Computed values

Within PBE+D3, spinel disodium tungstate is found to have a formation enthalpy of -2.20 eV atom⁻¹. In the lab, it shows a formation enthalpy of -1541.8 kJ/mol (cubic, 298 K).
Within vdW-DF3-opt2, monoclinic gold trichloride (P2₁/c, No. 14) is found to have a formation enthalpy of -0.42 eV atom⁻¹. Measurements on AuCl3 (P21/c) find a formation enthalpy of -28.1 kcal/mol (298 K).
LuNiSi3 (Cmmm) was studied in revPBE, where its formation enthalpy equals -0.62 eV atom⁻¹.
B2 IrAl (Pm3̄m, No. 221) was studied in BEEF-vdW, where its formation enthalpy equals -0.95 eV atom⁻¹. As measured, it has a formation enthalpy of -185.5 kJ/mol (powder, direct synthesis calorimetry).
Within r2SCAN meta-GGA, orthorhombic bismuth selenide iodide (Pnma, No. 62) is found to have a formation enthalpy of -0.49 eV atom⁻¹. Experimentally, it has a formation enthalpy of -102.4 kJ/mol (powder, 298 K, EMF with an ionic-liquid electrolyte).
Within rVV10, orthorhombic lithium metagermanate (Cmc2₁, No. 36) is found to have a formation enthalpy of -2.09 eV atom⁻¹.
hexagonal BaV₆O₁₁ (P6₃/mmc, No. 194) was studied in DFT (PBE), where its formation enthalpy equals -2.42 eV atom⁻¹.
spinel iron thiochromite (Fd3̄m, No. 227) was studied in vdW-DF-cx, where its formation enthalpy equals -0.66 eV atom⁻¹. Experiment gives it a formation enthalpy of -488.4 kJ/mol, or -0.7231 eV/atom (powder, 298.15 K, solid-state galvanic cell EMF).
orthorhombic palladium(II) iodate (Pbca, No. 61) was studied in r2SCAN meta-GGA, where its formation enthalpy equals -0.33 eV atom⁻¹.
Within SCAN, tetragonal vanadyl molybdate (P4/n, No. 85) is found to have a formation enthalpy of -2.34 eV atom⁻¹.
Within HSE06+D3, beta-GeS2 (P21/c) is found to have a formation enthalpy of -0.39 eV atom⁻¹. Experimentally, GeS2 (P21/c) has a formation enthalpy of -125 kJ/mol (at 298 K, by fluorine bomb calorimetry).
Within r2SCAN meta-GGA, tetragonal K₃NaSn₃Se₈ (P4/nbm, No. 125) is found to have a formation enthalpy of -0.92 eV atom⁻¹.
Within BLYP, ilmenite magnesium metatitanate is found to have a formation enthalpy of -3.12 eV atom⁻¹. In the lab, it shows a formation enthalpy of -1572.6 kJ/mol (trigonal, 298 K).
Within DFT-LDA, orthorhombic Ba₃Ho₂P₄S₁₆ (Pbcn, No. 60) is found to have a formation enthalpy of -1.25 eV atom⁻¹.
Within r²SCAN+D3, tetragonal lanthanum copper oxytelluride (P4/nmm, No. 129) is found to have a formation enthalpy of -2.10 eV atom⁻¹.
Within BLYP, monoclinic zinc hexathiohypodiphosphate (C2/m, No. 12) (remark: it relaxed far from the starting structure) is found to have a formation enthalpy of -0.38 eV atom⁻¹.
spessartine (Mn₃Al₂Si₃O₁₂) was studied in DFT (PBE), where its formation enthalpy equals -2.38 eV atom⁻¹. In the lab, it shows a formation enthalpy of -5686.9 kJ/mol (spessartine, 298 K).
D023 hafnium trialuminide (I4/mmm, No. 139) was studied in rev-vdW-DF2, where its formation enthalpy equals -0.40 eV atom⁻¹. In the lab, it shows a formation enthalpy of -148 kJ/mol (give or take 0.021, at 300 K, by direct drop calorimetry).
rock-salt potassium fluoride (using the r²SCAN-relaxed structure) was studied in RPA, where its formation enthalpy equals -2.92 eV atom⁻¹. In experiments on KF (Fm-3m), the formation enthalpy is -568.61 kJ/mol (B1, 298 K).
trigonal barium nickel tantalate (P3̄m1, No. 164) was studied in DFT-LDA, where its formation enthalpy equals -3.06 eV atom⁻¹.
Within PBE0, hexagonal disodium peroxide (P6̄2m, No. 189) is found to have a formation enthalpy of -1.07 eV atom⁻¹. When it is measured, the formation enthalpy is -510 kJ/mol (hexagonal, 298 K).
Within vdW-DF-cx, rhombohedral chromium(III) bromide is found to have a formation enthalpy of -0.78 eV atom⁻¹. When it is measured, the formation enthalpy is -432.6 kJ/mol (298.15 K).
Within r²SCAN+rVV10, corrected for spin-orbit coupling, BiMnO3 (C2/c) is found to have a formation enthalpy of -1.66 eV atom⁻¹.
Within HSE06 hybrid DFT, ScRh3 (Pm-3m) is found to have a formation enthalpy of -0.76 eV atom⁻¹. In the lab, it shows a formation enthalpy of -207 kJ/mol (give or take 0.015, by direct synthesis calorimetry).